Computed values

compound  space group  case  measured  functional  remark  result
Al2TeO6  #162  -1.5% biaxial strain parallel to (11-20)  -  DFT-HSE06  -  effective mass of electrons 0.36 m_e
IrAl8  #139  -0.75% biaxial strain parallel to (110)  -  DFT-r2SCAN  -  strain perpendicular to the (110) plane 0.576 %
La2ZnPtO6  C2/m  -  -  DFT-PBEsol  -  ΔEf -2.3 eV per atom
ordered CuCNSe0.5S0.5  #6  -  -  DFT-PBEsol  -  effective mass of electrons 1.69 m_e
C5H5ClIN  P21/m  -2.25% uniaxial strain along [001]  -  rVV10  doubtful  effective mass of electrons 2.21 m_e
Y4SnWS2  #10  -  -  DFT-PBEsol  doubtful: it relaxed to a cell whose proportions differ from the given one's by over 8%  average volume per atom 23 A^3/atom
ReWCr10  #2  -  -  OFR2  doubtful: it includes the strain energy of another functional's geometry  ΔEf 0.1 eV per atom
CTe2  #136  -  -  HSE06+D3  -  theoretical energy band gap 1.7 eV
Hf5AlRh4  #123  P = 6 GPa  -  DFT-r2SCAN  -  cell parameter a 3.314 Å; c-axis lattice parameter 15.31 Å; mass per unit volume 13.15 g cm⁻³; average nearest-neighbour interatomic distance 2.786 Å; minimum distance from Al to its nearest neighbors 2.839 Å; longest center-to-vertex distance in the Al coordination polyhedron 3.314 Å
Li5SbO5  #12  -  -  DFT-PBEsol  -  theoretical energy band gap 3.1 eV
Ca2PtCuAl4  Amm2  -  -  HSEsol  -  average volume per atom 19 A^3/atom
AgAsF4  Pmn21  -  -  DFT-PBEsol  doubtful  hole effective mass mh* harmonically averaged over directions 4.345 m_e
ordered In0.125Ga0.875Se0.875S0.125  #156  P = 1.5 GPa  -  PET-OMat-S+D3(BJ) (machine-learned potential)  -  average volume per atom 24 A^3/atom
RuAl5Cu2  P-6m2  -  -  PET-OMat-S (machine-learned potential)  -  bulk modulus K 103 GPa
BaTiS3  #99  -  -  SOGGA  doubtful  polycrystalline shear modulus in the Voigt-Reuss-Hill approximation 43.00 GPa; Hill-averaged Young's modulus 110.0 GPa; C11 147.7 GPa; C12 50.96 GPa; C13 50.96 GPa; C33 147.4 GPa
MgIn2SnAs4  C2  -  -  DFT-HSE06  -  relative energy E_rel (reference: I-42m ordering) 4.597 meV/atom
ordered Rb0.5K0.5HSO3  #1  under uniaxial strain of -1.5% in the [001] direction  -  DFT-HSE06  -  theoretical energy band gap 6.4 eV
Au2ZnGa3  #132  -  -  PBEsol+D3(BJ)  doubtful: it includes the strain energy of another functional's geometry  ΔEf -0.2 eV per atom
Cu2ZnSiS4  #7  -4.5% biaxial strain parallel to (001)  unstrained Cu2ZnSiS4 (Pmn21): volume 18.26 Å³/atom (296 K, diffraction)  DFT-PBEsol  -  average volume per atom 17 A^3/atom
Hf3CN2  #12  44% unlike-species pairs, C2/m ordering  -  DFT-r2SCAN  -  mass per unit volume 13.48 g cm⁻³; average nearest-neighbour interatomic distance 2.258 Å; cell parameter a 16.72 Å; b lattice parameter 3.221 Å; c-axis lattice parameter 5.583 Å; lattice parameter β (conventional cell) 109.5 °
MnGa4  #229  [110], [001] shear strain component = +4.5%  MnGa4 (Im-3m): ordered moment 0.8 μB (for Mn, at 1.5 K, by neutron powder diffraction, on a polycrystal)  DFT (LDA)  not the ground state  electronic DOS in a window of about ±0.2 eV centered on the Fermi energy 0.541 states/eV per atom; spin polarization near EF 34.33 %; largest atomic spin magnetic moment 0.447 Bohr magnetons
Nb6Cr  #12  -  -  DFT-PBEsol  -  electronic DOS in a window of about ±0.2 eV centered on the Fermi energy 1.264 states/eV per atom
L12 CrPd3  -  (001) biaxial strain, ε∥ = +1.6%, ε⊥ = 0  -  DFT-r2SCAN  -  average nearest-neighbour interatomic distance 2.776 Å; minimum distance from Cr to its nearest neighbors 2.776 Å; longest center-to-vertex distance in the Cr coordination polyhedron 2.798 Å
Zr2FeIn3  #194  with the lattice vectors of Zr2FeAl3  -  optB86b-vdW  -  theoretical energy band gap 0.0 eV